Calculated properties

KLiAu2S2 in Amm2, +1.6% biaxial strain in the (001) plane | PET-MAD-S 1.6+D3(BJ) (machine-learned potential) (remark: without LO-TO splitting) | highest zone-center phonon frequency: 339 cm⁻¹
Sn$_3$GeO$_8$ in C2/m, +1.5% biaxial strain parallel to (001) | DFT-PBEsol | mean electron effective mass: 0.17 electron masses
GeSiO$_4$ in P1, P1 ordering, 25% unlike pairs | MACE-MPA-0 (machine-learned potential) (remark: doubtful) | energy relative to the C2 order with 75% unlike pairs: -9.950 meV/atom
vanadium(III) oxychloride in Pmmn | SevenNet-0+D3(BJ) (machine-learned potential) | lowest optical phonon at the zone centre (negative if imaginary): 63.38 cm⁻¹
yttrium oxide in R$\bar{3}$c, +0.75% biaxial strain parallel to (0001) | HSE06@PBE | calculated smallest direct gap: 6.044 eV [expt.: unstrained Y2O3 (cubic bixbyite, Ia-3): optical gap 5.71 eV (powder, diffuse reflectance)]
L10 PdPt | EAM (force field) | bulk modulus: 269 GPa
TaNb3As2P2 in Cm | DFT-PBEsol | lattice constant a: 11.93 Å | lattice constant b: 3.364 Å | lattice constant c: 6.783 Å | density: 8.538 g/cm³ | mean distance to the nearest neighbour: 2.536 Å | β of the conventional cell: 106.4 °
As2Pd in I4/mmm | PBE+D3(BJ) | density of states within about 0.2 eV of the Fermi level: 0.410 states/eV per atom | mean Fermi velocity: 7.920 10⁵ m/s
thallium monoselenide in P6$_3$/mmc, +0.5% biaxial strain parallel to (0001) | DFT-PBE | volume: 34.4 Å³ per atom [expt.: unstrained TlSe (I4/mcm): volume 28.02 Å³/atom (diffraction)]
PbSnNSb in P3m1 | DFT-PBE | volume: 24.3 Å³ per atom
ErPt5 in P6/mmm, -1.6% uniaxial strain along [11-20] | MACE-MPA-0 (machine-learned potential) | energy relative to the unstrained cell: 2.889 meV/atom | uniaxial stress, positive in tension: -3.234 GPa
Eu$_2$CdP$_2$ in Cmc2$_1$ | PBE+U | lattice constant a: 4.319 Å | lattice constant b: 16.44 Å | lattice constant c: 7.463 Å [expt.: a = 4.298 Å (single crystal, 200 K, single-crystal X-ray diffraction, on the paper's own axes)]
Ti3Ta3Al2C4 in P3m1, -1% biaxial strain in the (10-10) plane | DFT-PBE | calculated band gap: 0.00 eV
β-silicon nitride, +1% biaxial strain parallel to (10$\bar{1}$0) | DFT-PBE | hole mass (harmonic mean over directions): 1.022 m_e | energy relative to the unstrained cell: 2.942 meV/atom | mean in-plane stress, positive in tension: 4.532 GPa
YAu$_2$Tl in Fm$\bar{3}$m, 0.5 GPa | DFT-r2SCAN | density of states within about 0.2 eV of the Fermi level: 0.421 states/eV per atom | mean Fermi velocity: 8.942 10⁵ m/s
ScInO$_3$ in R32 | SevenNet-0 (machine-learned potential) | shear modulus (Hill average): 59.70 GPa | Young's modulus (Hill average): 159.2 GPa | elastic constant C11: 257.2 GPa | elastic constant C12: 140.7 GPa | elastic constant C13: 111.0 GPa | elastic constant C33: 209.6 GPa